When a two-dimensional structure of BiSb₂GaSe₆ is calculated with SOGGA, the computed widest gap near the Fermi level is 0.495 eV and the computed gap between filled and empty levels is 0.495 eV. When Ga substituting for Zr in ZrS3 (P21/m) (1 in 8) is calculated with HSE06 hybrid DFT (remark: doubtful), the computed widest gap near the Fermi level is 0.834 eV. As measured, undoped ZrS3 (monoclinic, P21/m) has an optical gap of 2.17 eV (single crystal, optical transmission). We ran HSE06 hybrid DFT on the Pb_{Na} defect (site 1 of 2) in monoclinic Na₂AcYSe₄ (P2/m, No. 10) (substituted fraction x = 1/8) and found that its computed widest gap near the Fermi level is 2.684 eV and its computed gap between filled and empty levels is 0.000 eV. We ran WC on the Se_{Mg}× defect (site 1 of 3) in monoclinic Mg₃S₂Se (Cc, No. 9) (calculated in a cell of 48 atoms) and found that its computed widest gap near the Fermi level is 1.373 eV and its computed gap between filled and empty levels is 1.373 eV. We ran r2SCAN+rVV10 on a neutral H interstitial in Cs2MnF2Cl4 (I4/mmm) (36-atom cell) and found that its computed widest gap near the Fermi level is 0.778 eV and its computed gap between filled and empty levels is 0.778 eV. We ran HSE06 hybrid DFT on orthorhombic RbH₃O₂ (Cmc2₁, No. 36) and found that its computed widest gap near the Fermi level is 5.939 eV and its computed gap between filled and empty levels is 5.939 eV. When monoclinic TlBr₂I (C2/m, No. 12) is calculated with DD-r2SCANH, the computed widest gap near the Fermi level is 2.854 eV and the computed gap between filled and empty levels is 2.854 eV. We ran HSE06 hybrid DFT on the In_{Al} defect in cubic strontium aluminum niobate (Fm-3m, No. 225) (substituted fraction x = 1/4) and found that its computed widest gap near the Fermi level is 4.685 eV and its computed gap between filled and empty levels is 4.685 eV. We ran DD-r2SCANH+SOC on HgZn7SeTe7 (Pm) and found that its computed widest gap near the Fermi level is 1.438 eV and its computed gap between filled and empty levels is 1.438 eV. We ran HSE06 hybrid DFT on orthorhombic Cd₂Zn₂SSe₃ (Amm2, No. 38) and found that its computed widest gap near the Fermi level is 1.852 eV and its computed gap between filled and empty levels is 1.852 eV. We ran HSE06 hybrid DFT on the V_{S}× defect (next to 6 Pb) in monoclinic Pb₄SnS₄Se (C2/m, No. 12) (calculated in a cell of 30 atoms) and found that its computed widest gap near the Fermi level is 0.684 eV and its computed gap between filled and empty levels is 0.684 eV. We ran HSE06 hybrid DFT on the Ru_{In} defect (site 4 of 4) in orthorhombic In₆P₅As (Pmm2, No. 25) (substituted fraction x = 1/12) (remark: doubtful: a hybrid seldom loses a moment, so this one has probably kept a false state from its start) and found that its computed widest gap near the Fermi level is 0.503 eV, its computed gap between filled and empty levels is 0.000 eV, its net spin moment of the cell is 0.000 μB and its largest spin moment on one atom is 0.000 μB. We ran GGA-PBEsol on a sheet of In2S2Se and found that its computed widest gap near the Fermi level is 0.668 eV and its computed gap between filled and empty levels is 0.668 eV. We ran GGA-PBEsol on tetragonal Zn₆S₂Se₃Te (P-4m2, No. 115) and found that its computed widest gap near the Fermi level is 1.058 eV and its computed gap between filled and empty levels is 1.058 eV. We ran r2SCAN+D3(BJ) on the La_{Ti} defect in monoclinic titanium trisulfide (P2₁/m, No. 11) (substituted fraction x = 1/8) and found that its computed widest gap near the Fermi level is 0.602 eV and its computed gap between filled and empty levels is 0.064 eV. When undoped TiS3 (P21/m) is measured, the band gap is 1.3 eV. When tetragonal SrCaMo₂O₈ (I-4m2, No. 119) is calculated with DFT-LDA, the computed widest gap near the Fermi level is 3.761 eV and the computed gap between filled and empty levels is 3.761 eV. When the Ge_{Sb} defect in rhombohedral Cs₃SbTe₃ (R3m, No. 160) (substituted fraction x = 1/4) is calculated with HSE06 hybrid DFT, the computed widest gap near the Fermi level is 1.098 eV, the computed gap between filled and empty levels is 1.098 eV, the net spin moment of the cell is 1 μB and the largest spin moment on one atom is 0.191 μB. We ran GGA-PBEsol on Cd2SSe (Pmm2) and found that its computed widest gap near the Fermi level is 0.639 eV and its computed gap between filled and empty levels is 0.639 eV. We ran HSE06 hybrid DFT on the Sb_{S} defect (site 1 of 4) in monoclinic AgHgPS₄ (Pc, No. 7) (substituted fraction x = 1/16) (remark: doubtful) and found that its computed widest gap near the Fermi level is 1.097 eV. In experiments on undoped AgHgPS4 (Pc), the band gap is 2.63 eV (optical band gap). We ran GW (G0W0@r2SCAN) on the Zn_{Bi} defect (site 3 of 4) in triclinic Bi₄Ta₂O₁₁ (P-1, No. 2) (substituted fraction x = 1/8) and found that its computed widest gap near the Fermi level is 2.369 eV and its computed gap between filled and empty levels is 1.079 eV. When monoclinic CaV₂O₅ (P2₁/m, No. 11) is calculated with LC-ωPBE (remark: doubtful), the computed widest gap near the Fermi level is 9.343 eV. When the Pb_{Tl} defect in monoclinic RbTlCdSe₂ (C2/m, No. 12) (doped with 16.7% lead) is calculated with HSE06 hybrid DFT, the computed widest gap near the Fermi level is 1.714 eV and the computed gap between filled and empty levels is 0.000 eV. When the Iᵢ× defect in triclinic AgHg₂I₅ (P1, No. 1) (calculated in a cell of 32 atoms) is calculated with MS0, the computed widest gap near the Fermi level is 1.063 eV and the computed gap between filled and empty levels is 0.329 eV. We ran B1WC on a neutral La-on-Na antisite (site 2 of 2) in Na2LaTlI6 (R3) (30-atom cell) and found that its computed widest gap near the Fermi level is 2.825 eV and its computed gap between filled and empty levels is 0.796 eV.